ZnCdSnO3 (P4mm) | r2SCAN+rVV10 | lattice constant a: 3.990 Å | unit-cell edge length c: 11.65 Å | mass density: 6.167 g/cm3 | mean NN distance: 2.127 Å
RbKHo2S4 (C2/m) | PET-OMat-S (machine-learned potential) (remark: without LO-TO splitting) | highest-frequency Γ mode without LO–TO splitting: 268 cm-1
α-plumbous fluoride | PBE | mass density: 7.998 g/cm3 | mean NN distance: 2.441 Å | lattice constant a: 6.580 Å | cell length b: 3.950 Å | unit-cell edge length c: 7.834 Å | average Pb-site bond length (7 nearest neighbors): 2.570 Å; vs lab value: density 8.24 g/cm³ (α, orthorhombic), a = 6.447, b = 3.902, c = 7.651 Å (cotunnite (alpha), powder, 300 K, Pnma setting, x-ray diffraction, on the paper's own axes)
rhombohedral VNbCB (R3m, no. 160) | PBE | formation energy per atom: -0.49 eV per atom
hexagonal Ge3Si3N8 (P-6, no. 174), under biaxial strain of +0.8% in the (0001) plane | PBEsol | lattice constant a: 7.896 Å | unit-cell edge length c: 2.984 Å | mass density: 4.268 g/cm3 | mean NN distance: 1.772 Å | minimum distance from Si to its nearest neighbors: 1.745 Å | d_max from Si to its first coordination shell: 1.759 Å
rock salt indium(II) telluride | r2SCAN+D3(BJ)-ATM+SOC | atomic volume: 29.8 A^3/atom; vs lab value: volume 29.22 Å³/atom (diffraction)
sphalerite (zinc monosulfide) | PBEsol (remark: without LO-TO splitting) | highest-frequency Γ mode without LO–TO splitting: 280 cm-1; vs lab value: highest zone-centre phonon 277 cm⁻¹ (Raman scattering at room temperature)
orthorhombic hafnium titanate (Pmc2_1, no. 26) | PBEsol | atomic volume: 18.3 A^3/atom
hexagonal HfSiC2 (P6_3mc, no. 186), under biaxial strain of +1% in the (10-10) plane | HSE06@PBE | calculated minimum vertical band gap: 1.739 eV
trigonal CaZn2As2 (P-3m1, no. 164) | MACE-MPA-0 (machine-learned potential) | formation energy per atom: -0.66 eV per atom
Hg2BeTe3 (Imm2) | PET-OMat-S (machine-learned potential) | atomic volume: 31.4 A^3/atom
monoclinic Mg4HfSnO8 (P2/m, no. 10) | PBEsol (remark: without LO-TO splitting) | highest-frequency Γ mode without LO–TO splitting: 715 cm-1
hexagonal TaNbN2 (P-6m2, no. 187), under biaxial strain of -2.4% in the (0001) plane | PBE | near-Fermi-level density of states (DOS, window half-width ≈ 0.2 eV): 0.059 states/eV per atom | strain energy: 31.57 meV/atom | mean biaxial stress (tension positive): -19.71 GPa
Ce3GaBr3 (Pm-3m) | PBE | mass density: 5.537 g/cm3 | mean NN distance: 3.013 Å | lattice constant a: 6.026 Å | average Ce-site bond length (6 nearest neighbors): 3.013 Å; vs lab value: a = 6.004 Å (293 K, diffraction)
Heusler Cu2CoSn | r²SCAN | mass density: 9.267 g/cm3 | mean NN distance: 2.608 Å | lattice constant a: 6.022 Å | average Co-site bond length (8 nearest neighbors): 2.608 Å; vs lab value: a = 5.982 Å (Heusler)
L12 LaPd3 (Pm-3m, no. 221), under biaxial strain of -1% in the (001) plane | PBEsol | lowest ω_opt(Γ) (< 0 if imaginary): 101.6 cm-1
alpha-ferric fluoride, [11-20], [1-100] shear strain component = +2.25% | PBEsol | magnetization M: 0.00 μB per atom
trigonal Hf4Nb2CN5 (P-3m1, no. 164) | LDA (remark: doubtful: it includes the strain energy of another functional's geometry) | formation energy per atom: -1.71 eV per atom
WVC (Pna21) | PET-OMat-S (machine-learned potential) | lowest ω_opt(Γ) (< 0 if imaginary): 113.5 cm-1
monoclinic Sn2Ge2SeTe3 (Cm, no. 8), -0.75% [001] uniaxial strain | r²SCAN | m_h* (harmonic average over directions): 0.236 m_0
α-Sn (Fd-3m), -0.75% biaxial strain in the (001) plane | LDA | atomic volume: 34.1 A^3/atom; vs lab value: unstrained Sn (Fd-3m): volume 34.19 Å³/atom (diffraction)
trigonal VW2MoS8 (P3m1, no. 156), external pressure of 1.5 GPa | PBE+D3(BJ) | lattice constant a: 3.136 Å | unit-cell edge length c: 23.50 Å | mass density: 6.397 g/cm3 | mean NN distance: 2.383 Å | minimum distance from S to its nearest neighbors: 2.336 Å | d_max from S to its first coordination shell: 2.401 Å
GaB2N2Sb (P3m1) | PET-OMAD-S (machine-learned potential) | lowest ω_opt(Γ) (< 0 if imaginary): 68.89 cm-1
Ge5SiN8 (R-3m), -1% biaxial strain in the (10-10) plane | mBJ | calculated energy gap: 3.57 eV
tetragonal potassium metaniobate | PET-OMat-S (machine-learned potential) | atomic volume: 13.7 A^3/atom; vs lab value: volume 12.98 Å³/atom (diffraction)
GeSi15 (Amm2) | PBEsol | lattice constant a: 3.861 Å | cell length b: 7.722 Å | unit-cell edge length c: 21.77 Å | mass density: 2.527 g/cm3 | mean NN distance: 2.357 Å
trigonal Ge2As2Te5 (P-3m1, no. 164), under biaxial strain of +0.8% in the (0001) plane | LDA | atomic volume: 25.9 A^3/atom
orthorhombic CdGe2CuO4 (Pmm2, no. 25), external pressure of 6 GPa | PBE+D3(BJ) | near-Fermi-level density of states (DOS, window half-width ≈ 0.2 eV): 0.402 states/eV per atom
TaNbAs2 (Pmm2) | r²SCAN | atomic volume: 17.5 A^3/atom
MgZn3O4 (Pmm2), +1.6% uniaxial strain along [100], other dimensions held | PET-OMat-S+D3(BJ) (machine-learned potential) | strain energy: 1.988 meV/atom | applied uniaxial stress (σ > 0 for tension): 3.261 GPa
monoclinic hafnium(IV) selenide (P2_1/c, no. 14) | LAK (remark: doubtful: it includes the strain energy of another functional's geometry) | formation energy per atom: -1.26 eV per atom
monoclinic GeSi3C3Sn (Pm, no. 6) | TPSS (remark: doubtful: it includes the strain energy of another functional's geometry) | formation energy per atom: 0.25 eV per atom